Formula; Symmetry; System; Method; Average volume per atom [Å³/atom]; measured
rock-salt lanthanum nitride; Fm3̄m; -; GGA-PBEsol; 18.1; volume = 18.50 Å³/atom (diffraction)
wolframite-type manganese molybdate; -; -; r²SCAN; 11.3; MnMoO4 (C2/m): volume = 14.23 Å³/atom (diffraction)
Cd3MgSe2S2; R3m; 4 + 4 superlattice; GGA-PBEsol; 25.9; -
Hf1 In1 N2; P4/nmm; superlattice, 4/4 stacking; PET-OMat-S (machine-learned potential); 12.6; -